Computed values

With r²SCAN+rVV10, we obtain for Hg4CdTe5 (P3m1) an ECS flatness of 1, a relative area of the most exposed facet family in the Wulff construction of 44 % and a weighted surface energy of the Wulff shape of 0.314 J m⁻².

With DFT-r2SCAN, we obtain for the (101) facet of hafnium titanium arsenide HfTiAs (Pnma, orthorhombic) a workfunction of 3.78 eV.

With DFT-r2SCAN, we obtain for beta-lead orthovanadate a modulus of elasticity in shear of 23 GPa and an elastic modulus of 60 GPa.

With DFT-r2SCAN, we obtain for TiPd2 (I4/mmm) a mass density of 9.48 g/cc, an energy above the convex hull of competing phases of -6 meV per atom, a cohesive energy Ec of 4.94 eV atom⁻¹ and a N(EF) of 0.65 per eV per atom.

Calculations on a Ca interstitial in wurtzite indium phosphide with the study of a defect (r²SCAN+rVV10, against HSE06's band edges) yield an E_form (mid-gap Fermi level, growth conditions favoring the defect) of 1.62 eV and an interstitial formation energy at mid-gap (elemental reference) of -0.85 eV.

Calculations on eta-carbide-type Ti₃Zn₃O with r²SCAN+rVV10 yield a V/N of 13.1 Å³ per atom.

With DFT-HSE06, we obtain for ordered K₀.₅Na₁.₅Ga₂Se₃ (C2/m, monoclinic) a theoretical bandgap of 2.13 eV.

In experiments on Cs3Zr2I9 (P63/mmc), the volume is 42.10 Å³/atom (diffraction). With r²SCAN+rVV10, we obtain for the cesium zirconium iodide Cs₃Zr₂I₉ (P6₃/mmc, hexagonal) a V/N of 42.5 Å³ per atom.

With DFT-r2SCAN, we obtain for intermetallic Ti₅Re₄Zn (R-3m, rhombohedral) a bulk modulus B of 210 GPa.

With DFT-r2SCAN, we obtain for the molybdenum sulfide Mo₁₅S₁₉ (P6₃/m, hexagonal) a ΔHf of -0.75 eV atom⁻¹.

Calculations on the (11-20) facet of iron cobalt germanide Fe₆CoGe (R-3m, rhombohedral) (slab: large) with RPBE yield a RPBE ΔE_ads(*H) of -0.61 eV, a ΔE_CH₃* (RPBE) of 0.56 eV and a RPBE adsorption energy difference ΔE_H − ΔE_CH₃ of -1.18 eV.

With r²SCAN+rVV10, we obtain for the lithium scandium bromide LiScBr₄ (P2/c, monoclinic) a modulus of elasticity in shear of 11 GPa and an elastic modulus of 27 GPa.

Calculations on Zn2Sn2Sb3P (C2) with DFT-HSE06 yield a theoretical lowest direct bandgap of 0.58 eV, a theoretical electronic band gap Eg with SOC included of 0.43 eV, a mass density of 5.44 g/cc and an energy above the convex hull of competing phases of 23 meV per atom.

Calculations on intermetallic FeNi₇ (P4/mmm, tetragonal) with DFT-r2SCAN yield a weighted surface energy of the Wulff shape of 2.312 J m⁻², an ECS flatness of 1.01, an elongation ratio of the Wulff shape of 1, a particle sphericity from the Wulff construction of 0.93 and a nanoparticle formation energy (size 5 nm) of 0.143 eV atom⁻¹.

With DFT-r2SCAN, we obtain for Nb₆Ni₇ μ phase (10-14) a surface energy per unit area of 2.54 J m⁻².

With r²SCAN+U, we obtain for NiSnTeO₆ (P-31c, trigonal) a modulus of elasticity in shear of 106 GPa and an elastic modulus of 269 GPa.